Simulation summary

Compound; Symmetry; System; Theory; Remark; Result; measured
NaLiGa2Te4; I-4; -; HSE06; -; calculated bandgap energy 2.5 eV; -
hafnium vanadium oxide (HfVO₄); P2₁; FM ordering; LDA+U; -; largest single-site spin moment (m_max) 1.044 μB; -
manganese zinc cobalt germanide (Mn₂ZnCoGe₂); P6̄m2; -; PET-OMat-S (machine-learned potential); -; V/N 13 Å3/atom; -
yttrium indium nitride (YIn₄N₅); I4/m; -; PBEsol; -; hole effective mass mh* harmonically averaged over directions 0.563 m_e; -
Fe2O3; R-3c; -1% uniaxial strain along [11-20]; PBE; -; mean transverse strain ε_trans 0.445 %; -
ZrSnO4; Cmmm; on the lattice of GeSnO4; PBE; -; lowest Γ-point phonon frequency excluding acoustic modes (imaginary reported as negative) -138.6 cm⁻¹; -
scandium indium nitride (Sc₄InN₅); R3̄m; -; r2SCAN; doubtful: it includes the strain energy of another functional's geometry; enthalpy of formation -1.7 eV per atom; -
SnMnNSb; P3m1; -; RPBE; -; net magnetic moment μ 0.8 μ_B/atom; -
silver mercury oxide (Ag₂HgO₂); I4/mmm; -; PBEsol; without LO-TO splitting; maximum zone-center phonon frequency (no LO-TO splitting) 474 cm⁻¹; -
NbMoSe4; Cm; -0.75% uniaxial strain along [100]; GFN1-xTB (tight binding); -; V/N 18 Å3/atom; -
Nb₂AsP; Imm2; -; SevenNet-0 (machine-learned potential); -; enthalpy of formation -0.8 eV per atom; -
InBi (indium bismuthide); P4/nmm; uniaxial strain ε = -1.2% along [001]; PBEsol+SOC; -; Fermi velocity averaged over the Fermi surface 4.831 10⁵ m/s; -
cadmium lead sulfide (Cd₃PbS₄); Pm3̄m; -; r2SCAN; -; calculated bandgap energy 0.0 eV; -
ruthenium silicide (Ru₃Si); Fm3̄m; -; PBEsol; -; "ρ 10.39 g/cm3; mean nearest-neighbour (NN) spacing 2.581 Å; a 5.961 Å; mean distance between the ruthenium site and the 8 closest atoms 2.581 Å"; -
tantalum chromium niobium carbide (Ta₂Cr₃NbC₆); Pmmm; uniaxially strained by +1.5% along [010], zero transverse strain; LDA; -; net magnetic moment μ 0.4 μ_B/atom; -
layered hexagonal aluminum nitride; -; ε_biax = +0.75% in the (101̄0) plane; PBE; -; "lattice parameter c 4.218 Å; ρ 3.390 g/cm3; mean nearest-neighbour (NN) spacing 1.912 Å; shortest N–neighbor distance in the first coordination shell 1.912 Å; longest N–X distance (X = first-shell neighbor) 2.109 Å; strain perpendicular to the (101̄0) plane -0.667 %"; unstrained AlN (phase not stated): density = 3.26 g/cm³ (298 K, hexagonal)
LaGaO3; Imma; -0.8% biaxial strain in the (010) plane; PET-MAD-S 1.6 (machine-learned potential); -; "strain energy 1.516 meV per atom; mean in-plane stress σ∥ (positive = tensile) -2.593 GPa"; -
SnHfSrBaO₆; Pmmm; -; PBE; -; V/N 14 Å3/atom; -
Sn₂Ge₂Se₃Te; Pm; applied [010]–[001] shear of +2.25%; rev-vdW-DF2; -; "strain energy 0.609 meV per atom; shear stress 0.326 GPa"; -
cubic LaAlO3; Pm-3m; +2.4% biaxial strain in the (111) plane; GW (G0W0@PBE); -; calculated direct gap Eg,dir 4.721 eV; unstrained LaAlO3 (R-3c): band gap = 5.6 eV (single crystal, optical measurement)
HfO₂ (hafnium oxide); P4₂/nmc; uniaxial strain ε = +2.4% along [001]; AM05; -; "strain energy 5.473 meV per atom; tension-positive uniaxial stress 6.368 GPa"; -
Ti8C5; R-3m; -1.2% biaxial strain in the (0001) plane; PET-OMat-S (machine-learned potential); -; V/N 12 Å3/atom; -
alpha-tin selenide; Pnma; applied [001]–[100] shear of +1.2%; rVV10; -; "strain energy 0.153 meV per atom; shear stress 0.140 GPa"; -
Ti-Zr compound TiZr₂; P6₃/mmc; -; LDA; doubtful; V/N 20 Å3/atom; -